* monoclinic BiCuO2 (P21/m, #11): r2SCAN + SOC (remark: The undoped crystal's own electrons and holes change the coefficient by 10 μV/K or more up to 10¹⁹ per cm³ at 900 K, and the second set's often at heavier doping and lower temperature too. Those values, of which some even have their sign reversed, hang on the gap, and on giving electrons and holes the same relaxation time. r2SCAN usually makes a gap too narrow. HSE06 gives these bands a gap of 1.75 eV) σ/τ in the direction of maximum conductivity at zero doping and T = 600 K 0.0012 ×10¹⁸ per Ω m s, σ/τ in the direction of maximum conductivity at zero doping and T = 900 K 0.046 ×10¹⁸ per Ω m s, undoped electrical conductivity over relaxation time along the second principal axis at 600 K 0.00098 ×10¹⁸ per Ω m s, undoped electrical conductivity over relaxation time along the second principal axis at 900 K 0.039 ×10¹⁸ per Ω m s, undoped σ/τ along the least conducting axis at 600 K 0.00068 ×10¹⁸ per Ω m s, undoped σ/τ along the least conducting axis at 900 K 0.026 ×10¹⁸ per Ω m s
* cubic Fe3Si (Fm-3m, #225): DFT-r2SCAN formation energy from the elements -0.2 eV atom⁻¹; vs experimental value: formation enthalpy = -93.8 kJ/mol (298 K)
* tetragonal ordered CuIn0.5Ga0.5Te2 (I-42m, #121), holes: HSE06 + SOC thermopower at 300 K for a doping level of 1e+18 cm⁻³ 421 μV K⁻¹, thermopower at 300 K for a doping level of 1e+19 cm⁻³ 234 μV K⁻¹, thermopower at 300 K for a doping level of 1e+20 cm⁻³ 87 μV K⁻¹, thermopower at 300 K for a doping level of 1e+21 cm⁻³ 28 μV K⁻¹
* hexagonal ordered WSe0.5S1.5 (P-6m2, #187), 600 K: r2SCAN+rVV10 median speed of the phonons responsible for heat conduction along the easiest heat-flow direction 2.5 km/s, median τ_ph (heat carriers, highest-κ direction) 33 ps
* Al2S3 (Cc): DFT-r2SCAN lattice vibrational free energy at 50 K 53 meV/atom, lattice vibrational free energy at 100 K 51 meV/atom, lattice vibrational free energy at 200 K 40 meV/atom, lattice vibrational free energy at 298 K 20 meV/atom, lattice vibrational free energy at 600 K -80 meV/atom, lattice vibrational free energy at 1000 K -270 meV/atom
* scottyite (BaCu2Si2O7): DFT-r2SCAN lattice vibrational free energy at 50 K 79 meV/atom, lattice vibrational free energy at 100 K 77 meV/atom, lattice vibrational free energy at 200 K 68 meV/atom, lattice vibrational free energy at 298 K 52 meV/atom, lattice vibrational free energy at 600 K -31 meV/atom, lattice vibrational free energy at 1000 K -195 meV/atom
* AgCuIn2Se4 (I-4), at 300 K: r2SCAN+rVV10 lattice thermal conductivity along the a axis 1.8 W m⁻¹ K⁻¹, lattice thermal conductivity κ_l in the b direction 1.8 W m⁻¹ K⁻¹, lattice thermal conductivity along [001] 1.5 W m⁻¹ K⁻¹
* rhombohedral NaSr3NbO6 (R-3c, #167), mobile electrons: HSE06 + SOC thermopower at 600 K for a doping level of 1e+18 cm⁻³ -741 μV K⁻¹, thermopower at 600 K for a doping level of 1e+19 cm⁻³ -543 μV K⁻¹, thermopower at 600 K for a doping level of 1e+20 cm⁻³ -346 μV K⁻¹, thermopower at 600 K for a doping level of 1e+21 cm⁻³ -154 μV K⁻¹
* orthorhombic Pd2PtAg (Cmmm, #65): PBEsol + SOC highest phonon energy ħω_max 29 meV
* tetragonal MnGa2S4 (P-42m, #111): DFT-r2SCAN (remark: without LO-TO splitting) highest phonon wavenumber at q = 0 (without LO–TO splitting) 347 cm^-1
* monoclinic SrCa5S6 (C2/m, #12): DFT-r2SCAN highest LO frequency of the IR-active modes 341 cm^-1
* D0a NbPt3, 300 K: DFT-r2SCAN size of cubic forces relative to harmonic forces in per cent for classical thermal motion 16, percentage contribution of four-phonon processes to the scattering of heat-carrying phonons 7, percentage contribution of tunneling to thermal conductivity 3
* tetragonal Zr2Ni2GaSb (I-42d, #122), holes: r2SCAN + SOC (remark: The undoped crystal's own electrons and holes change the coefficient by 10 μV/K or more up to 10¹⁸ per cm³ at 600 K and up to 10²⁰ at 900 K, and the second set's often at heavier doping and lower temperature too. Those values, of which some even have their sign reversed, hang on the gap, and on giving electrons and holes the same relaxation time. HSE06 gives these bands a gap of 0.71 eV) thermopower at 900 K for a doping level of 1e+18 cm⁻³ -244 μV K⁻¹, thermopower at 900 K for a doping level of 1e+19 cm⁻³ 0 μV K⁻¹, thermopower at 900 K for a doping level of 1e+20 cm⁻³ 398 μV K⁻¹, thermopower at 900 K for a doping level of 1e+21 cm⁻³ 226 μV K⁻¹
* Ca2LaRh (Cmcm): DFT-r2SCAN plasma frequency 1.7 eV, Fermi-surface rms of the electron group velocity 0.30 ×10⁶ m/s, ω_log 9.3 meV, ħω̄_2 12 meV, λ⟨ω²⟩ 19 meV², phonon energy at which the cumulative electron-phonon coupling λ(ω) reaches half its total 8.6 meV
* monoclinic Sr3W2O9 (C2/c, #15): DFT-r2SCAN main Raman peak position 877 cm^-1, percentage of the total Raman spectral area in the strongest line 22, differential Raman cross section per unit volume of the strongest line 560 ×10⁻⁹ per cm per sr, Raman scattering efficiency dS/dΩ summed over all modes 2500 ×10⁻⁹ per cm per sr, average electronic permittivity ε_el 4.30
* orthorhombic ZnSb (Pbca), at 300 K: DFT-r2SCAN median mean free path of heat carriers 110 nm, median v_g of heat-carrying phonons 2.0 km/s, median relaxation time of heat-carrying phonons 39 ps
* trigonal K2GeF6: DFT-r2SCAN maximum phonon frequency 646 cm^-1, highest zone-center longitudinal optical phonon frequency 646 cm^-1, phonon band centre 271 cm^-1, Debye temperature θ_D from the average phonon frequency 520 K, largest phonon DOS gap 86 cm^-1, ZPE 50.4 meV/atom
* Pt5PbSi (P4/mmm), holes: r2SCAN + SOC (remark: The undoped crystal's own electrons and holes change the coefficient by 10 μV/K or more up to 10²¹ per cm³ at 300 K, up to 10²¹ at 600 K and up to 10²¹ at 900 K, and the second set's often at heavier doping and lower temperature too. Those values, of which some even have their sign reversed, hang on the overlap, and on giving electrons and holes the same relaxation time. HSE06 gives these bands no gap) maximum power factor per unit relaxation time (PF/τ) at 900 K 0.021 ×10¹⁰ W/(m K² s)
* shandite-type Ni3Sn2S2 (R-3m): PBEsol + SOC a-axis resistivity at 300 K 35 μΩ·cm, ρ_c(300 K) 82 μΩ·cm; vs experimental value: resistivity = 40 μΩ cm (polycrystal, 98% dense, 300 K, Linseis LSR3-800)
* rhombohedral SrNi2(AsO4)2 (R-3, #148): r2SCAN+U lattice vibrational free energy at 50 K 70 meV/atom, lattice vibrational free energy at 100 K 68 meV/atom, lattice vibrational free energy at 200 K 58 meV/atom, lattice vibrational free energy at 298 K 41 meV/atom, lattice vibrational free energy at 600 K -48 meV/atom, lattice vibrational free energy at 1000 K -220 meV/atom
* monoclinic CoMn(PO4)2 (P21/m, #11): r2SCAN+U NN P–O separation 1.51 angstrom, NN Mn–O separation 1.86 angstrom, NN Co–O separation 1.95 angstrom
* tetragonal Ag2ScAlTe4 (I-4, #82): DFT-r2SCAN (remark: signs depend on the cell's orientation) SHG coefficient d14 79.9 pm/V, SHG coefficient d31 -5.75 pm/V
* orthorhombic Ag3NbSe2S2 (Cmm2, #35), 300 K: r2SCAN+rVV10 phonon frequency below which 50% of the heat is carried for a grain size of 100 nm 25 cm^-1, phonon frequency below which 90% of the heat is carried for a grain size of 100 nm 52 cm^-1
* CrMo2S4 (C2/c): DFT-r2SCAN NN Mo–S separation 2.35 angstrom, NN Cr–S separation 2.39 angstrom